Within r2SCAN, CsNbMoO6 (space group Cc, #9) (remark: with a line 97% as strong at 435 cm⁻¹) is found to have a strongest infrared line of 508 cm⁻¹.

Within r2SCAN, cubic BaZrO3 (space group Pm-3m) is found to have a strongest infrared line of 198 cm⁻¹, a strength of the strongest infrared line of 3335 km/mol per formula unit, a strength per volume of all the infrared lines of 92.29 km/mol per Å³, a share of the strongest infrared line in the strength of all of 49 % and a highest vibration at Γ, without the longitudinal shift of 495 cm⁻¹. Experimentally, BaZrO3 (Pm-3m) has a highest zone-centre phonon of 520 cm⁻¹ (cubic perovskite, ceramic, IR spectroscopy).

Within PBEsol, Li2CoRhO4 (space group P2/m, #10) is found to have a strongest infrared line of 520 cm⁻¹, a strength of the strongest infrared line of 1026 km/mol per formula unit, a strength per volume of all the infrared lines of 70.44 km/mol per Å³, a share of the strongest infrared line in the strength of all of 21 % and a highest vibration at Γ, without the longitudinal shift of 568 cm⁻¹.

Within r2SCAN, Cs2SrH2F2 (space group I4/mmm, #139) is found to have a strongest infrared line of 326 cm⁻¹, a strength of the strongest infrared line of 2916 km/mol per formula unit, a strength per volume of all the infrared lines of 38.67 km/mol per Å³, a share of the strongest infrared line in the strength of all of 43 % and a highest vibration at Γ, without the longitudinal shift of 915 cm⁻¹.